Al3NPAs (P3m1, No. 156) was studied in AM05, where its volume equals 17.6 Å³ per atom.

Within SevenNet-0+D3(BJ) (machine-learned potential), monoclinic yttrium(III) oxide (uniaxial strain ε = +1.5% along [100]) is found to have a volume of 13.9 Å³ per atom. In the lab, unstrained Y2O3 (Ia-3) shows a volume of 14.91 Å³/atom (diffraction).

Al3PAs2 (P3m1, No. 156) (pressurized to 6 GPa) was studied in GFN1-xTB (tight binding), where its volume equals 20.0 Å³ per atom.

Within SCAN+rVV10, beryllium telluride (F-43m, No. 216) is found to have a volume of 22.3 Å³ per atom.

BaMg2AgAl (I4mm, No. 107) was studied in HISS+SOC, where its volume equals 27.4 Å³ per atom.

Ba2SrZrAl2O9 (P-3m1, No. 164) was studied in DFT (r2SCAN), where its volume equals 12.6 Å³ per atom.

Within HSEsol, Zr4CN2 (I-4m2, No. 119) is found to have a volume of 13.8 Å³ per atom.

ordered Sr0.5Ca0.5RuSi0.25Ge0.75 (I4mm, No. 107) was studied in MACE-MPA-0 (machine-learned potential), where its volume equals 22.2 Å³ per atom.

MgCuF4 (P2_1/c, No. 14) was studied in DFT-PBEsol, where its volume equals 11.2 Å³ per atom.

LuAg2GaS4 (I-4, No. 82) was studied in HSE12s, where its volume equals 24.1 Å³ per atom.

Within PET-MAD-S 1.6 (machine-learned potential), gallium sesquisulfide (Imm2, No. 44) (biaxially strained by +1% in the (001) plane) is found to have a volume of 22.1 Å³ per atom. Measurements on unstrained Ga2S3 (Cc) find a volume of 21.34 Å³/atom (294 K, diffraction).

Within HSE06+D3(BJ), HgGaF4 (P-1) is found to have a volume of 14.5 Å³ per atom.

Within PBEsol+U, MoSbF6 (R-3, No. 148) is found to have a volume of 14.3 Å³ per atom.

hafnium diselenide (P2_1/c, No. 14) was studied in DFT-PBEsol, where its volume equals 22.3 Å³ per atom.

GaBNP (P3m1, No. 156) (pressurized to 2 GPa) was studied in DFT (r2SCAN), where its volume equals 11.7 Å³ per atom.

Within DFT (r2SCAN), CaCdOS (P63mc) is found to have a volume of 19.5 Å³ per atom.